Simulation summary

AlInMn$_2$ (space group P4/mmm, no. 123), keeping the Mn$_2$InGa lattice / PBEsol+DMFT / largest paramagnetic-state d-shell local moment at long times 2.679 Bohr magnetons / maximum equal-time d-shell moment 3.042 Bohr magnetons
Ta2Rh3Au (space group Pm) / PET-OMat-S (machine-learned potential) / Γ-point frequency of the computational cell's topmost phonon branch 225.2 cm⁻¹ / ΔH$_{mix}$ relative to TaRh$_2$ (Cmcm) and TaAu$_2$ (Cmcm) -8.722 meV/atom
HgPb$_6$Se$_3$Te$_4$ (space group R3m, no. 160) / GGA-PBEsol (remark: without LO-TO splitting) / highest Γ-point phonon frequency 160 cm⁻¹
GaRhSr (space group P4/nmm, no. 129), (001) biaxial strain, ε = -0.75% / OFR2 / mean atomic volume 23 Å3/atom
Al$_3$Cu$_3$NbTa (space group P4mm, no. 99) / r2SCAN meta-GGA / wavenumber of the lowest-lying optical phonon at the Brillouin zone centre (negative if imaginary) 113.4 cm⁻¹
Fe$_6$Ge$_2$Si (space group P$\bar{6}$2m, no. 189) / OFR2 (remark: doubtful: it includes the strain energy of another functional's geometry) / heat of formation -0.1 eV per atom
wurtzite cadmium(II) oxide / SOGGA (remark: without LO-TO splitting) / highest Γ-point phonon frequency 431 cm⁻¹; vs experimental value: CdO (rocksalt, Fm-3m): highest zone-centre phonon = 262 cm⁻¹ (infrared measurements)
tetragonal silicon disulfide, uniaxial ε_[100] = +1%, ε$_⊥$ = 0 / GGA-PBEsol / strain energy per atom 0.354 meV/atom / uniaxial tensile stress (negative in compression) 0.527 GPa
Ge$_5$P$_6$Pb (space group Cm, no. 8) / r2SCAN meta-GGA / calculated bandgap energy 0.0 eV
CrS$_2$ (chromium disulfide) (space group Pa$\bar{3}$, no. 205) / WC / magnetic moment per atom 0.7 μ_B/atom
GdFClI (space group R3m) / SevenNet-l3i5+D3(BJ) (machine-learned potential) / C$_{44}$ 4.58 GPa / polycrystalline Poisson's ratio ν (Hill average) 0.289
InKO$_2$ (space group P$\bar{3}$m1, no. 164) / PET-MAD-S 1.6 (machine-learned potential) / G$_{VRH}$ 44.88 GPa / VRH Young's modulus 116.3 GPa / C$_{11}$ 192.4 GPa / C$_{12}$ 70.99 GPa / C$_{13}$ 29.48 GPa / C$_{33}$ 208.5 GPa
CoPS$_4$ (space group C2/m, no. 12) / rVV10 / calculated bandgap energy 0.8 eV
Li$_2$PSbZn$_2$ (space group R3m, no. 160) / GGA-PBEsol / wavenumber of the lowest-lying optical phonon at the Brillouin zone centre (negative if imaginary) 62.47 cm⁻¹
HgMgS$_4$Sn$_2$ (space group P2/m, no. 10) / PET-OMAD-S (machine-learned potential) / wavenumber of the lowest-lying optical phonon at the Brillouin zone centre (negative if imaginary) 50.59 cm⁻¹
BCuHgS$_4$Zn (space group I$\bar{4}$, no. 82) / r2SCAN meta-GGA / wavenumber of the lowest-lying optical phonon at the Brillouin zone centre (negative if imaginary) 53.51 cm⁻¹
Ag$_4$InLa$_2$Zn$_3$ (space group Amm2, no. 38) / r2SCAN meta-GGA / average DOS within approximately ±0.4 eV of the Fermi level 0.626 states/eV per atom / G$_{VRH}$ 9.74 GPa / VRH Young's modulus 28.01 GPa / Γ-point frequency of the computational cell's topmost phonon branch 220.8 cm⁻¹ / polycrystalline Poisson's ratio ν (Hill average) 0.437 / v$_L$ (polycrystal) 3.358 km/s
CdIn$_2$SeTe$_3$ (space group P1, no. 1) / r2SCAN meta-GGA / average high-frequency dielectric constant 7.863 / zero-frequency electronic refractive index (directional average) 2.804
GePbS$_6$Se$_2$Zr$_2$ (space group Cm, no. 8), +1% equibiaxial strain in (100), other strain components zero / HISS / calculated minimum direct band gap 1.633 eV
Cs$_2$F$_5$Mo (space group P4/mmm, no. 123) / r2SCAN meta-GGA (remark: not the ground state; doubtful) / reciprocal of the direction-averaged inverse hole effective mass 2.878 m_e
Al$_3$InSe$_4$ (space group Pm$\bar{3}$m, no. 221), uniaxial strain ε = -0.8% along [110] / r2SCAN meta-GGA (remark: doubtful) / average DOS within approximately ±0.2 eV of the Fermi level 0.463 states/eV per atom
Zn4CdS3Te2 (space group P1) / r2SCAN meta-GGA / mean atomic volume 24 Å3/atom
LiO (space group P42/mnm), +1.6% uniaxial strain along [100] / GGA-PBEsol (remark: without LO-TO splitting) / highest Γ-point phonon frequency 879 cm⁻¹; vs experimental value: unstrained LiO (P63/mmc): highest zone-centre phonon = 790 cm⁻¹ (powder, Raman)
Al$_4$Ga$_2$PdY (space group P4/mmm, no. 123) / HISS / average DOS within approximately ±0.2 eV of the Fermi level 0.140 states/eV per atom